{"compound": "trigonal MgZnO₂ (magnesium zinc oxide)", "space_group": "P3m1", "system": "manganese on the zinc site (Mn_Zn), 1 in 9", "method": "GGA-PBEsol", "remark": "doubtful", "energy of substitution [eV]": 0.51}
{"compound": "rhombohedral PtTe (platinum telluride)", "space_group": "R3̄m", "system": "2D sheet, 3 layers", "method": "LDA", "mean density of states in a window of roughly ±0.2 eV centred on E_F [states/eV per atom]": 0.493}
{"compound": "trigonal Ga₂AlN₃ (gallium aluminum nitride)", "space_group": "P3m1", "system": "carbon on the nitrogen site (C_N) (site 1 of 6), 16.7% C", "method": "GGA-PBEsol", "remark": "doubtful", "total spin magnetic moment of the cell [μ_B]": 0.210, "maximum atom-resolved spin moment [μ_B]": 0.094}
{"compound": "hcp Hf", "space_group": "P63/mmc", "system": "(10-10) surface, 5.5 Å film", "method": "r²SCAN", "mean density of states in a window of roughly ±0.2 eV centred on E_F [states/eV per atom]": 1.437}
{"compound": "(001)-oriented rock-salt magnesium oxide surface", "system": "4.2 Å film", "method": "r²SCAN", "ionization potential (IP) [eV]": 5.49, "experimental value": "MgO (Fm-3m): ionisation energy = 9.1 eV (UPS)"}
{"compound": "SiS2-type beryllium chloride", "system": "bromine on the chlorine site (Br_Cl), 1 in 20", "method": "r²SCAN+D3(BJ)", "energy of substitution [eV]": 0.55}
{"compound": "orthorhombic CoNiSi₂ (cobalt nickel silicide)", "space_group": "Pmm2", "system": "(110) surface plane, 4.3 Å film", "method": "GGA-PBEsol", "work function [eV]": 4.99}
{"compound": "orthorhombic antimony selenoiodide", "space_group": "Pnma", "method": "GGA-PBEsol", "mean atomic volume [Å3/atom]": 33.3, "experimental value": "volume = 31.15 Å³/atom (diffraction)"}
{"compound": "trigonal NbMoSe₃Te", "space_group": "P3m1", "system": "neutral molybdenum monovacancy (V_Mo), 24-atom cell", "method": "r²SCAN+rVV10", "mean density of states in a window of roughly ±0.4 eV centred on E_F [states/eV per atom]": 0.762}
{"compound": "BiF3", "space_group": "Pnma", "system": "(010) surface, 3.6 Å film", "method": "PBE+D3", "remark": "doubtful: it includes the strain energy of another functional's geometry", "surface energy γ [J/m2]": 0.45}
{"compound": "TiZrSnSiO8", "space_group": "P-1", "method": "rigid-ion Morse (force field)", "θ_D from elastic constants [K]": 721.7}
{"compound": "wurtzite aluminum arsenide", "space_group": "P6₃mc", "system": "neutral aluminum-on-arsenic antisite defect (Al_As), 72-atom cell", "method": "r²SCAN+D3(BJ)-ATM", "remark": "doubtful", "total spin magnetic moment of the cell [μ_B]": 0.500, "maximum atom-resolved spin moment [μ_B]": 0.059}
{"compound": "Pb₃SiC₂", "system": "neutral silicon-on-lead antisite defect (Si_Pb) (next to 1 Si) in a sheet, 24-atom cell", "method": "GGA-PBE", "mean density of states in a window of roughly ±0.4 eV centred on E_F [states/eV per atom]": 0.318}
{"compound": "monoclinic HfZrTiSe₆ (hafnium zirconium titanium selenide)", "space_group": "Cm", "method": "PBE+D3(BJ)", "mean atomic volume [Å3/atom]": 23.0}
{"compound": "KReO4", "space_group": "C2/c", "system": "neutral H interstitial, 24-atom cell", "method": "GGA-PBEsol", "maximum host-atom displacement [Å]": 0.393}
{"compound": "monoclinic SnSSe", "space_group": "P2₁/m", "system": "2D sheet, 2 layers", "method": "r²SCAN+D3(BJ)", "calculated band gap E_g [eV]": 1.18, "experimental value": "SnSSe (alloy, P-3m1): band gap = 1.59 eV (nanostructure, diffuse reflectance)"}
{"compound": "indium antimonide", "system": "(101̄0) surface slab, about 12 Å thick", "method": "HSEsol", "EA [eV]": 3.81}
{"compound": "(110)-oriented tetragonal Ca₃BN₃ surface", "space_group": "P4/mmm", "system": "12.5 Å film", "method": "HSE06@PBE", "calculated band gap E_g [eV]": 1.68}
{"compound": "rhombohedral PbSnSTe", "space_group": "R3m", "system": "neutral tellurium monovacancy (V_Te), 28-atom cell, from the pure elements", "method": "PET-OMAD-S (machine-learned potential)", "E_form [eV]": 1.73}
{"compound": "(001)-oriented tetragonal scheelite KO₄I surface", "system": "6.5 Å film", "method": "LDA", "EA [eV]": 5.08}
{"compound": "BaPtP", "space_group": "P213", "system": "K substituting for Ba, 25% K", "method": "GGA-PBE", "remark": "doubtful: the average over energy may be far from the value at the Fermi level itself, and can even change the other way", "mean density of states in a window of roughly ±0.4 eV centred on E_F [states/eV per atom]": 0.388}
{"compound": "(100)-oriented orthorhombic intermetallic Co₃Pd surface", "space_group": "Imm2", "system": "7.7 Å film", "method": "LDA", "magnetic moment per atom [μB/atom]": 1.43}
{"compound": "WMoO6", "space_group": "Amm2", "system": "sheet, 1 layer", "method": "rev-vdW-DF2", "remark": "doubtful", "EA [eV]": 8.84}
{"compound": "Al4PSbAs2", "space_group": "I-4", "method": "GGA-PBEsol", "remark": "doubtful", "orientationally averaged electronic relative permittivity ε_r,∞": 10.04, "polarization-averaged long-wavelength refractive index": 3.169}
{"compound": "BeHg2Zn2Te5", "space_group": "R3m", "method": "PET-MAD-S 1.6+D3(BJ) (machine-learned potential)", "formation enthalpy [eV per atom]": -0.34}
{"compound": "rhombohedral Bi", "space_group": "R-3m", "method": "optB88-vdW", "calculated band gap E_g [eV]": 0.00, "experimental value": "smallest direct gap = 0.01 eV (semimetal, gap at L point, approximate)"}
{"compound": "HfZrTaSe₆ (hafnium zirconium tantalum selenide)", "system": "neutral selenium monovacancy (V_Se) (next to 2 Ta and 1 Zr) in a sheet, 27-atom cell, from the pure elements", "method": "PET-OMat-S (machine-learned potential)", "E_form [eV]": 2.39}
{"compound": "Fe3Ni", "space_group": "Fm-3m", "method": "GGA-PBEsol", "magnetic moment per atom [μB/atom]": 2.11}
{"compound": "B2NP", "space_group": "R3m", "system": "neutral B vacancy (next to 1 N), 28-atom cell, from the pure elements", "method": "r²SCAN", "remark": "doubtful: it includes the strain energy of another functional's geometry", "E_form [eV]": 1.46}
{"compound": "(110)-oriented orthorhombic Cs₂SnBr₂I₄ surface", "space_group": "Imm2", "system": "6.9 Å film", "method": "HSE06@PBE", "EA [eV]": 4.77}
{"compound": "(112̄0)-oriented trigonal BeGeAs₂ surface", "space_group": "P3m1", "system": "5.7 Å film", "method": "PET-MAD-S 1.6 (machine-learned potential)", "surface energy γ [J/m2]": 0.78}
{"compound": "rhombohedral ScGa₂AlO₆ (scandium gallium aluminum oxide)", "space_group": "R3", "system": "tin on the aluminum site (Sn_Al), 1 in 4", "method": "GGA-PBEsol", "energy of substitution [eV]": 5.90}